Simulation summary

1. InAl2BAs4 (Amm2), on the lattice of InAl2BP4: DFT-HSE06 theoretical bandgap 0.7 eV
2. Cd₃Hg₂Se₄Te₂Zn (Cm): r2SCAN+rVV10 theoretical bandgap 0.0 eV
3. Cd₃MgS₃Se (P3m1), +2.4% biaxial strain parallel to (0001), zero out-of-plane strain: DFT-PBEsol theoretical bandgap 1.0 eV
4. Al₄FeMn₃ (P4/mmm), (110) plane strained biaxially by +3%: HSE03 (remark: doubtful: it relaxed to a cell whose proportions differ from the given one's by over 8%) theoretical bandgap 0.0 eV
5. full-Heusler Co₂GeMn: AM05 theoretical bandgap 0.0 eV; vs measured: band gap = 0 eV (L21 Heusler, metallic, no gap)
6. AlC₂TiV₄ (P6̄m2): optB86b-vdW theoretical bandgap 0.0 eV
7. BiCaK (P4/nmm): DFT-HSE06 theoretical bandgap 1.4 eV
8. Cd3HgS3Te (Pmm2): DFT-HSE06 theoretical bandgap 0.9 eV